At the HSEsol level, NiAg5In4 (C2/m, #12) shows a volume of 20 Å³/atom.
According to PET-OMat-S (machine-learned potential), Mg3La3Pt2Li (P-62m, #189) has a volume of 25 Å³/atom.
According to DFT (PBEsol), GaVSe4 (Pnc2) has a volume of 20 Å³/atom.
According to r2SCAN meta-GGA, In5N2Sb3 (Imm2, #44) (+0.8% uniaxial strain along [010]) has a volume of 24 Å³/atom.
According to HSE06 hybrid DFT, Cs2AuBi (Cmcm, #63) (+3% biaxial strain in the (001) plane) has a volume of 47 Å³/atom.
At the PET-OMat-S (machine-learned potential) level, SrCaPd2Al4Si2 (C2, #5) (-1.2% biaxial strain in the (100) plane) shows a volume of 19 Å³/atom.
At the SevenNet-0 (machine-learned potential) level, BaScB2O6 (R-3, #148) shows a volume of 14 Å³/atom.
At the DFT-LDA level, In4Te2SeS (R3m, #160) (+1.5% biaxial strain in the (0001) plane) shows a volume of 31 Å³/atom.
At the DFT (PBEsol) level, TiCu2Zn (P4/mmm, #123) shows a volume of 13 Å³/atom.
At the GFN1-xTB (tight binding) level, SiGe2 (C2221, #20) shows a volume of 22 Å³/atom.
According to HSE06+D3(BJ), C4H5F2NO2 (P21/c, #14) (at 4.5 GPa) has a volume of 8 Å³/atom. Experiment gives C4H5F2NO2 (P21/c) at ambient pressure a volume of 9.49 Å³/atom (293 K, diffraction).
According to MACE-MPA-0 (machine-learned potential), HgCoS2 (P63/mmc, #194) (remark: doubtful: it relaxed to a cell whose proportions differ from the given one's by over 8%) has a volume of 20 Å³/atom.
At the r2SCAN-L level, ZrTe (P-6m2) shows a volume of 24 Å³/atom. In the lab, ZrTe (P-6m2) shows a volume of 23.68 Å³/atom (diffraction).
At the DFT (PBEsol) level, Ti3MoCu3 (R3m, #160) (at 4.5 GPa) shows a volume of 14 Å³/atom.
According to PET-OMat-S (machine-learned potential), Ti3Cr2C2N3 (I4mm, #107) (at 4 GPa) has a volume of 9 Å³/atom.
At the DFT (PBEsol) level, Ba2AgIn2O6 (C2/m) shows a volume of 20 Å³/atom.
At the rev-vdW-DF2 level, HfOI2 (R3m, #160) shows a volume of 24 Å³/atom.
At the r2SCAN meta-GGA level, CoIn8 (P-62m, #189) (-0.75% biaxial strain in the (0001) plane) shows a volume of 23 Å³/atom.
According to DFT-LDA, GeSc2Te4 (I-4m2, #119) has a volume of 28 Å³/atom.
At the HSE06+D3(BJ) level, C2H7N3O2 (P-1) shows a volume of 8 Å³/atom. Experiment gives it a volume of 7.98 Å³/atom (293 K, diffraction).
At the PET-OMAD-S+D3(BJ) (machine-learned potential) level, CO2 (R-3c, #167) (at 2 GPa) shows a volume of 12 Å³/atom. When CO2 (Pa-3) at ambient pressure is measured, the volume is 14.82 Å³/atom (150 K, diffraction).
At the SOGGA level, Cd3Mg2Se3Te2 (R3m, #160) (at 4 GPa) shows a volume of 22 Å³/atom.
According to r2SCAN meta-GGA, LaYO3 (Imma) (+1% biaxial strain in the (100) plane) has a volume of 16 Å³/atom.
At the MACE-MPA-0 (machine-learned potential) level, lacunar spinel Nb4GaS8 (at 2 GPa) shows a volume of 19 Å³/atom. When Nb4GaS8 (F-43m) at ambient pressure is measured, the volume is 19.15 Å³/atom (50 K, diffraction).
According to SevenNet-l3i5 (machine-learned potential), CoAgRu6 (P2/m, #10) has a volume of 14 Å³/atom.
At the rev-vdW-DF2 level, ZnGa2GeO6 (P-6m2) shows a volume of 11 Å³/atom.
According to mBEEF, Cd6SiO8 (Fm-3m, #225) (at 2 GPa) has a volume of 13 Å³/atom.
At the MACE-MPA-0 (machine-learned potential) level, AuZrP2 (P4/nmm, #129) shows a volume of 17 Å³/atom.
According to PET-MAD-S 1.6 (machine-learned potential), AuGaSTe (Cc) has a volume of 26 Å³/atom.
At the MACE-MPA-0 (machine-learned potential) level, Sr4Ni3As (Pmm2, #25) shows a volume of 27 Å³/atom.
At the MACE-MPA-0 (machine-learned potential) level, Ni6ZnPb (P-6m2, #187) shows a volume of 13 Å³/atom.
According to CHGNet 0.3.0+D3(BJ) (machine-learned potential), AsS (C2/c, #15) (at 3 GPa) (remark: doubtful: it relaxed to a cell whose proportions differ from the given one's by over 8%) has a volume of 20 Å³/atom. When AsS (C2/c) at ambient pressure is measured, the volume is 25.08 Å³/atom (diffraction).